1. Al2LaO6Y [P4/mmm]: PBE0+D3(BJ) calculated band gap 5.30 eV
2. AlBN2 [R3m]: HSE03 calculated band gap 3.90 eV
3. sinoite (N2OSi2): GGA-PBE calculated band gap 4.93 eV
4. Ge2N2O(010) slab [Cc], 8.1 Å thin film: GGA-PBEsol calculated band gap 1.79 eV
5. MgO3Zn2(010) slab [Imm2], 14.5 Å thin film: GGA-PBEsol calculated band gap 1.57 eV; vs experiment: MgO3Zn2 (alloy, P63mc): band gap = 3.99 eV (film, optical transmission)
6. CGeSi2(110) slab [Pmc21], 15.1 Å thin film: PBE+D3 calculated band gap 0.65 eV
7. orthorhombic Ag3Sn(001) slab, 10.5 Å thin film: GGA-PBE calculated band gap 0.00 eV; vs experiment: bulk Ag3Sn (Pmmn): band gap = 0 eV (a metal, no gap)
8. CdH2(111) slab [Fm-3m], 11.7 Å thin film: HSE06 hybrid DFT calculated band gap 0.00 eV
9. tetragonal OSn, two-dimensional crystal, 1 ML: PBE+D3 calculated band gap 2.99 eV; vs experiment: OSn (P4/nmm): optical gap = 4.2 eV (nanostructure, 1 layer, electron energy-loss onset)
10. alpha-quartz O2Si(0001) slab, 11.0 Å thin film: PBE+D3(BJ) calculated band gap 4.25 eV; vs experiment: bulk O2Si (quartz, P3121): band gap = 9.0 eV (approximate)
11. GaInS2 [P-3m1], two-dimensional crystal, layer count 2: PBE+D3 calculated band gap 1.52 eV
12. C2GeSi3 [Cc]: rSCAN calculated band gap 0.36 eV